PET-OMAD-S (machine-learned potential) run on Zn2CdSSe2 (space group I-4m2, #119) finished: polycrystalline shear modulus in the Voigt-Reuss-Hill approximation = 24.17 GPa, aggregate Young's modulus Y (VRH) = 64.21 GPa, single-crystal elastic constant C11 = 101.3 GPa, single-crystal elastic constant C12 = 31.55 GPa, single-crystal elastic constant C13 = 52.48 GPa, single-crystal elastic constant C33 = 85.68 GPa
HSE06 run on Pb3Gd (space group R-3m, #166) finished: mean atomic volume = 28.9 A^3/atom; vs measured: Pb3Gd (Pm-3m): volume = 28.13 Å³/atom (diffraction)
HSE06+BSE run on TiGe2O6 (space group P-31m, #162) finished: EB of the lowest-lying direct exciton = 0.720 eV, lowest bright exciton energy = 3.515 eV, real part of the complex refractive index at 589 nm with excitonic effects = 2.321
HSE06 run on ordered Zn0.5Cd0.5SnPAs (space group C2, #5) finished: calculated Eg = 0.87 eV
r²SCAN run on gamma-CuBr finished: calculated direct band gap = 0.905 eV; vs measured: band gap = 2.94 eV (cubic, 293 K)
PBEsol+DMFT run on AlCoIrTi (space group F-43m, #216) finished: maximum PM-phase persistent d-shell moment = 0.695 Bohr magnetons, largest instantaneous d-shell magnetic moment = 1.544 Bohr magnetons, mass enhancement m*/m = 2.173
PET-MAD-S 1.6 (machine-learned potential) run on CdCu2GeS2Te2 (space group Fmm2, #42) finished: lowest ω_opt(Γ) (< 0 if imaginary) = 41.08 cm⁻¹
PET-OMat-S (machine-learned potential) run on MgCdSeTe (space group R3m) finished: K0 = 38 GPa
PET-OMat-S (machine-learned potential) run on Al4GaN2P3 (space group I-4m2, #119), -2.4% biaxial strain in the (001) plane finished: E_strain = 8.656 meV/atom, average in-plane stress (tensile positive) = -3.745 GPa
r²SCAN run on ZrPt4S5Se5 (space group P3m1, #156) (remark: doubtful: it includes the strain energy of another functional's geometry) finished: ΔEf = -0.69 eV atom⁻¹
HSE06 run on RbScO2 (space group P63/mmc), at 6 GPa (remark: without LO-TO splitting) finished: ω_max(Γ) = 637 cm⁻¹
LAK run on AgCuPtSb (space group F-43m, #216) (remark: doubtful: it includes the strain energy of another functional's geometry) finished: ΔEf = 0.02 eV atom⁻¹
r²SCAN+D4 run on AlIn2BSb4 (space group Amm2, #38) (remark: doubtful: it includes the strain energy of another functional's geometry) finished: ΔEf = 0.08 eV atom⁻¹
PBEsol run on Cs2N3I (space group P4/mbm, #127) finished: K0 = 15 GPa
PBEsol run on InAl2B2N5 (space group Imm2), +1.5% uniaxial strain along [001] finished: lowest ω_opt(Γ) (< 0 if imaginary) = 131.5 cm⁻¹
r²SCAN+SOC run on Ge5C3 (space group Cm), +2% biaxial strain in the (001) plane finished: calculated Eg = 0.00 eV
r²SCAN run on Al2Zn2Y (space group I4/mmm, #139) finished: single-crystal elastic constant C33 = 139.7 GPa, single-crystal elastic constant C44 = 66.08 GPa, Poisson's ratio (Hill) = 0.241, polycrystalline longitudinal sound velocity = 5.716 km s⁻¹, polycrystalline transverse sound velocity = 3.340 km s⁻¹, Debye temperature derived from elastic moduli = 419.7 K
HSE06 run on Al2Sc3YN6 (space group P2/m, #10) finished: calculated Eg = 1.39 eV
r²SCAN+SOC run on SnMoZr6 (space group Pm-3, #200) finished: ΔEf = -0.11 eV atom⁻¹
r²SCAN run on ordered Mg0.2Hg0.6Zn0.2Te (space group R3m, #160), -2.4% uniaxial strain along [11-20] finished: mean transverse strain ε_trans = 0.781 %
AM05 run on VMoSb4 (space group Cm) finished: mean atomic volume = 20.9 A^3/atom
r²SCAN+rVV10 run on ordered InAs0.75P0.25 (space group Cm, #8) finished: calculated Eg = 0.38 eV
PBEsol run on Zn3AuPt2 (space group P4/mmm, #123) finished: lowest ω_opt(Γ) (< 0 if imaginary) = 47.47 cm⁻¹, phonon-limited in-plane resistivity ρab at 300 K = 7.297 μΩ·cm, phonon-limited electrical resistivity ρc at 300 K = 5.447 μΩ·cm, electron-phonon coupling constant λ = 0.309, electron mean free path at 300 K = 22.07 nm
PBEsol run on NiAs-type BaO (space group P63/mmc), -1% biaxial strain in the (11-20) plane finished: mean atomic volume = 19.7 A^3/atom
PBEsol run on Al3PO7 (space group R3m, #160) finished: K0 = 178 GPa
MACE-MPA-0 (machine-learned potential) run on Ba2KPO (space group P4/mmm, #123) finished: mean atomic volume = 28.8 A^3/atom
r²SCAN+SOC run on SnWTiHf (space group P4mm, #99) finished: ΔEf = -0.20 eV atom⁻¹
r²SCAN-L run on CoNi3Nb2 (space group R-3m, #166) finished: density of states N(E) averaged over approximately EF ± 0.2 eV = 1.611 states/eV per atom
optB88-vdW run on Nb3RuCN3 (space group Pm) finished: density of states N(E) averaged over approximately EF ± 0.2 eV = 0.408 states/eV per atom
HSE03 run on Ag3AuLa2 (space group Pmm2, #25) finished: mean atomic volume = 25.1 A^3/atom
r²SCAN run on Bi3RbCs2Te2SSe3 (space group P1, #1) finished: average distance from Rb to its 6 nearest neighbors = 3.591 Å
rVV10 run on BCl (space group P42/nmc, #137), at 2 GPa finished: calculated Eg = 2.63 eV